DFT results

r²SCAN0 predicts that C15 LuRh2 (space group No. 227) has a magnetic moment per atom of 0.00 Bohr magnetons per atom. HSEsol gives Co2TiGa (space group No. 225) (remark: in its own antiferromagnetic order) a magnetic moment per atom of 0.00 Bohr magnetons per atom. When it is measured, the saturation moment per atom is 0.188 μB (L2_1). revTPSS predicts that spinel Yb2CdS4 has a magnetic moment per atom of 0.23 Bohr magnetons per atom. DFT (PBE) gives orthorhombic LaFeO3 (space group No. 62) (remark: in its own antiferromagnetic order) a magnetic moment per atom of 0.00 Bohr magnetons per atom. In experiments on it, the saturation moment per atom is 0.0088 μB (orthorhombic perovskite, single crystal, in a saturating field, weak ferromagnetic moment of canted antiferromagnet). hybrid DFT (HSE06) predicts that spinel MnFe2O4 has a magnetic moment per atom of 0.71 Bohr magnetons per atom. In the lab, it shows a saturation moment per atom of 0.657 μB (spinel, 0 K). r²SCANh predicts that Sr2CuO2Cl2 (space group No. 139) (remark: in its own antiferromagnetic order) has a magnetic moment per atom of 0.00 Bohr magnetons per atom. DFT (PBEsol) predicts that C40 TaSi2 has a magnetic moment per atom of 0.00 Bohr magnetons per atom. HSE06+D3 predicts that Ni3S4 (space group No. 227) (remark: D3 may have made this false) has a magnetic moment per atom of 0.00 Bohr magnetons per atom. BLYP gives hexagonal FeGe (space group P6/mmm) (remark: in its own antiferromagnetic order) a magnetic moment per atom of 0.00 Bohr magnetons per atom. When FeGe (cubic B20, P213) is measured, the saturation moment per atom is 0.5 μB. DFT (PBEsol) gives AlV4S8 (space group F-43m) a magnetic moment per atom of 0.04 Bohr magnetons per atom. DFT (r2SCAN) predicts that Ca2Fe2O5 (space group Pnma) (remark: in its own antiferromagnetic order) has a magnetic moment per atom of 0.00 Bohr magnetons per atom. BEEF-vdW predicts that Zr2Co (space group No. 140) has a magnetic moment per atom of 0.00 Bohr magnetons per atom. optB86b-vdW predicts that filled skutterudite PrFe4P12 (remark: 4f moments left out) has a magnetic moment per atom of 0.00 Bohr magnetons per atom. r²SCAN+rVV10 predicts that Rh2VSn (space group No. 139) (remark: in its own antiferromagnetic order) has a magnetic moment per atom of 0.00 Bohr magnetons per atom. r²SCAN+D3 gives RuO2 (space group No. 136) (remark: in its own antiferromagnetic order) a magnetic moment per atom of 0.00 Bohr magnetons per atom. revPBE predicts that La3Si2 (space group No. 127) has a magnetic moment per atom of 0.00 Bohr magnetons per atom. r²SCAN+rVV10 gives rock salt EuSe a magnetic moment per atom of 3.50 Bohr magnetons per atom. In experiments on it, the saturation moment per atom is 3.38 μB. revPBE predicts that NdFeO3 (space group Pnma) (remark: in its own antiferromagnetic order; 4f moments left out) has a magnetic moment per atom of 0.00 Bohr magnetons per atom. OFR2 gives Heusler Pd2TiSn (space group Fm-3m) a magnetic moment per atom of 0.00 Bohr magnetons per atom. DFT (LDA) predicts that Ce15B8N25 (space group R-3c) has a magnetic moment per atom of 0.00 Bohr magnetons per atom. vdW-DF-cx gives CeRh3 (space group No. 221) a magnetic moment per atom of 0.00 Bohr magnetons per atom. BLYP predicts that Co2VGa (space group Fm-3m) has a magnetic moment per atom of 0.50 Bohr magnetons per atom. Measurements on it find a saturation moment per atom of 0.48 μB (L2_1 Heusler). rev-vdW-DF2 predicts that Td-WTe2 has a magnetic moment per atom of 0.00 Bohr magnetons per atom. HSE06+D3 predicts that rutile-type CoF2 (remark: D3 may have made this false; in its own antiferromagnetic order) has a magnetic moment per atom of 0.00 Bohr magnetons per atom. DFT (LDA) predicts that berthierite (FeSb2S4) has a magnetic moment per atom of 0.00 Bohr magnetons per atom. hybrid DFT (HSE06) gives fcc Ca (space group No. 225) a magnetic moment per atom of 0.00 Bohr magnetons per atom. rVV10 gives CeIn3 (space group No. 221) (remark: in its own antiferromagnetic order) a magnetic moment per atom of 0.00 Bohr magnetons per atom. BLYP gives A15 Cr3Ir (remark: in its own antiferromagnetic order) a magnetic moment per atom of 0.00 Bohr magnetons per atom. PBE0 predicts that cubic CoSe2 has a magnetic moment per atom of 0.33 Bohr magnetons per atom. HSEsol predicts that pyrochlore Yb2Ti2O7 has a magnetic moment per atom of 0.18 Bohr magnetons per atom. revTPSS gives L21 Ni2HfGa a magnetic moment per atom of 0.00 Bohr magnetons per atom. r²SCAN0 predicts that Tl2CeP2S7 (space group No. 14) has a magnetic moment per atom of 0.08 Bohr magnetons per atom.